Simulation summary

r2SCAN+D3(BJ) gives SnHgSe2 (space group R3m, #160) a mean atomic volume of 30.2 Å3/atom.
r2SCAN predicts that Ca2AuAsO6 (space group C2/m) has a mean atomic volume of 12.2 Å3/atom.
r2SCAN+SOC predicts that ordered ScP0.5Sb0.5 (space group P4/mmm, #123) has a mean atomic volume of 22.2 Å3/atom.
PBEsol gives Ba2CaB2S6 (space group C2/m, #12) a mean atomic volume of 23.2 Å3/atom.
PBEsol gives Hf3Pd5 (space group P4/mmm, #123) a mean atomic volume of 16.8 Å3/atom.
HISS predicts that Ta2IrRu5Si4 (space group I4/mmm, #139) has a mean atomic volume of 13.2 Å3/atom.
HSE12s gives Ti2ZnGa3 (space group P2/m, #10) a mean atomic volume of 15.3 Å3/atom.
r2SCAN gives ScZr2Au6 (space group C2/m, #12) a mean atomic volume of 18.8 Å3/atom.
PET-OMat-S (machine-learned potential) predicts that ordered Ge0.5Si3.5C (space group Cm, #8) has a mean atomic volume of 16.5 Å3/atom.
r2SCAN+rVV10 predicts that L21 MgNi2Sb has a mean atomic volume of 14.1 Å3/atom. As measured, it has a volume of 13.84 Å³/atom (diffraction).
PET-OMAD-S (machine-learned potential) predicts that RhSb (space group Pnma, #62) has a mean atomic volume of 18.2 Å3/atom. In experiments on it, the volume is 18.23 Å³/atom (diffraction).
PBEsol gives stannite Cu2HgSnSe4 (space group I-42m) a mean atomic volume of 24.3 Å3/atom. Experimentally, Cu2HgSnSe4 (I-42m) has a volume of 24.25 Å³/atom (diffraction).
r2SCAN predicts that ZrVCu2Ga4 (space group P4mm) (remark: doubtful: the cells may be in different spin or electronic states, so their differences needn't come from the stated change) has a mean atomic volume of 15.2 Å3/atom.
r2SCAN predicts that GaAl3P3Bi (space group R3m, #160) has a mean atomic volume of 23.0 Å3/atom.
PET-MAD-S 1.6 (machine-learned potential) predicts that PbCuAsF (space group P4/nmm) has a mean atomic volume of 18.2 Å3/atom.
SCAN gives Ba3Zr2PbO9 (space group P-3m1, #164) a mean atomic volume of 15.1 Å3/atom.